ScGa [Cmcm]; r²SCAN+SOC; volume: 19.9 Å³ per atom; vs measured: volume 19.98 Å³/atom (diffraction)
LaRhGa [P-62m]; PBEsol; volume: 20.1 Å³ per atom
Ca2LaGa6 [P6/mmm]; PET-MAD-S 1.6 (machine-learned potential); volume: 23.1 Å³ per atom
Nb2V2C3 [C2/m]; r2SCAN; volume: 11.4 Å³ per atom
ZrTa5Ir2 [P-4m2]; PET-OMat-S (machine-learned potential); volume: 17.6 Å³ per atom
Pd2Ni3GeSi3 [Amm2]; r2SCAN; volume: 12.9 Å³ per atom
BiIn2SbTe6 [Pm]; r²SCAN+D3(BJ); volume: 32.7 Å³ per atom
Cs2Pd3S4 [Fmmm]; r2SCAN; volume: 27.0 Å³ per atom; vs measured: Cs2Pd3S4 (C2/m): volume 25.94 Å³/atom (diffraction)